Computed values

formula & symmetry & case & functional & cell volume per atom [Å^3/atom] & experimental value \\
\hline
ClH & Pnma, no. 62 & 1.5 GPa & DFT-LDA & 14 & ClH (Cmc21) at ambient pressure: volume = 19.77 Å³/atom (diffraction) \\
Hg$_{2}$MgSeTe$_{3}$Zn & Pmm2, no. 25 & - & HSE06 hybrid DFT & 32 & - \\
Hf2SnS4Se2 & P3m1 & at 1 GPa & r2SCAN+D3(BJ) & 23 & - \\
Mo$_{2}$S$_{8}$TaZr & Pmm2, no. 25 & +1% equibiaxial strain in (010) & rev-vdW-DF2 & 19 & - \\
LaGeTaO6 & P42nm & - & DFT (PBEsol) & 13 & - \\
C$_{2}$Cr$_{4}$GaNi & P$\bar{6}$m2, no. 187 & - & DFT (PBEsol) & 10 & - \\
Ni2In-type FeGeMn & - & - & MACE-MPA-0 (machine-learned potential) & 12 & - \\
Nb$_{4}$Ta$_{3}$ & R3m, no. 160 & - & SevenNet-0 (machine-learned potential) & 18 & - \\
ScPt2Hg & P4/mmm & - & r2SCAN meta-GGA & 17 & - \\
ordered Hg$_{0.25}$Zn$_{0.75}$Se & P$\bar{4}$m2, no. 115 & - & r2SCAN meta-GGA & 24 & - \\
Cl$_{6}$LiNaPb$_{2}$ & R3, no. 146 & R3 ordered phase, 38% dissimilar pairs & r2SCAN meta-GGA & 27 & - \\
AgBaP & P6$_{3}$/mmc, no. 194 & - & DFT (PBEsol) & 25 & volume = 25.76 Å³/atom (diffraction) \\
Ga$_{7}$Ti & Fm$\bar{3}$m, no. 225 & +0.5% equibiaxial strain in (001) & r2SCAN meta-GGA & 17 & - \\
Hf$_{3}$Se$_{4}$Te$_{2}$ & C2/m, no. 12 & 2 GPa & rev-vdW-DF2 & 25 & - \\
Ni & Fm-3m & +1.5% uniaxial strain along [111] & DFT (PBEsol) & 10 & unstrained Ni (Fm-3m): volume = 10.94 Å³/atom (293 K, diffraction) \\
Ir$_{5}$Ni & Cmmm, no. 65 & - & r2SCAN meta-GGA & 14 & - \\